Computed values

1. HfTaTi$_2$Si$_4$ (Pmm2): RPBE (remark: doubtful: it includes the strain energy of another functional's geometry) formation energy from the elements -0.38 eV per atom
2. ZrSnSe$_4$, sheet, uniaxial strain ε$_{yy}$ = +2.4%, y in-plane and ⊥ shortest lattice vector: RPBE mean density of states in a window of roughly ±0.2 eV centred on E$_F$ 0.226 states/eV per atom, ΔE vs. the undeformed cell 3.161 meV/atom, uniaxial stress (tension positive) 1.050 N/m
3. SnSiGe$_2$ (I-42d): BLYP atomic volume 27.6 Å³/atom
4. Ga2Al3Sb5 (Cm), -4.5% biaxial strain in the (001) plane: DFT-PBE atomic volume 28.5 Å³/atom
5. AsSb$_3$ (Cm): rVV10 atomic volume 31.2 Å³/atom
6. In$_6$PAs$_4$Sb (Pm), (001) plane strained biaxially by +2%: DFT-r2SCAN a-axis length 7.686 Å, b 4.435 Å, unit cell dimension c 10.54 Å, density ρ 5.277 g/cc, mean distance to the closest neighbouring atom 2.649 Å, shortest bond length from As to its first coordination sphere 2.639 Å
7. CdZn3O4 (Amm2): DFT-PBE calculated bandgap 0.23 eV [experiment: CdZn3O4 (alloy, P63mc): band gap = 2.46 eV (film, near-band-edge luminescence)]
8. BiInTe$_3$, sheet: DFT (LDA) (remark: without LO-TO splitting) highest Γ-point phonon frequency 167 cm⁻¹
9. Sn2Si2CGe3 (R3m), -1% biaxial strain in the (0001) plane: PET-MAD-S 1.6 (machine-learned potential) atomic volume 21.3 Å³/atom
10. GaAlPN (Pmm2): DFT-PBEsol density ρ 3.903 g/cc, mean distance to the closest neighbouring atom 2.063 Å, a-axis length 3.488 Å, b 3.530 Å, unit cell dimension c 4.895 Å, average distance from the N site to its 4 nearest neighbors 2.011 Å
11. Ti4Pt3NiSi8 (Pm): DFT-PBE formation energy from the elements -0.49 eV per atom
12. HfZrN$_2$ (P-3m1), P-3m1 ordering, 38% unlike pairs: DFT-PBE formation energy from the elements -1.72 eV per atom
13. W$_3$Zr$_4$MoSi$_8$ (Pm): DFT-PBEsol density ρ 8.224 g/cc, mean distance to the closest neighbouring atom 2.477 Å, a-axis length 6.667 Å, b 3.737 Å, unit cell dimension c 10.03 Å, conventional unit cell angle β 91.33 degrees
14. Ge$_2$Pb$_3$C$_3$Sn$_2$ (R3m): DFT (LDA) atomic volume 21.1 Å³/atom
15. NaZn$_2$Al$_2$ (I4/mmm): PET-OMat-S (machine-learned potential) atomic volume 19.8 Å³/atom
16. GaSc$_3$N$_4$ (Cm): PET-OMat-S (machine-learned potential) atomic volume 13.2 Å³/atom
17. BaSrTi$_2$O$_6$ (Cm), under uniaxial strain of -1% in the [100] direction: DFT-PBEsol calculated smallest direct gap 2.291 eV [experiment: BaSrTi2O6 (alloy, Pm-3m): smallest direct gap = 3.96 eV (film, optical transmittance)]
18. PtMoSe$_2$Te$_2$ (P-6m2): DFT (LDA) formation energy from the elements -0.33 eV per atom
19. CdZnS$_2$ (R3m), under uniaxial strain of -1.6% in the [0001] direction: DFT-PBEsol atomic volume 21.8 Å³/atom
20. Co$_2$NiGe$_6$ (P-3m1): vdW-DF-cx calculated bandgap 0.00 eV
21. Cu$_2$GaAlSe$_4$ (I-4): DFT-PBEsol calculated bandgap 0.52 eV [experiment: CuAl0.5Ga0.5Se2 (alloy): band gap = 2.21 eV (single crystal, 10 K, from A exciton series, wavelength-modulated reflectivity)]
22. KInSe2 (I-42d), +2% biaxial strain in the (001) plane, other dimensions held: PBEsol+D3(BJ) hole effective mass (harmonic mean over directions) 0.633 m0
23. Ni$_2$GeSi (Pmm2): MS2 atomic volume 12.0 Å³/atom
24. Mo$_4$Se$_5$S$_3$ (Cm), under uniaxial strain of +0.5% in the [010] direction: HSE06@PBE calculated bandgap 1.32 eV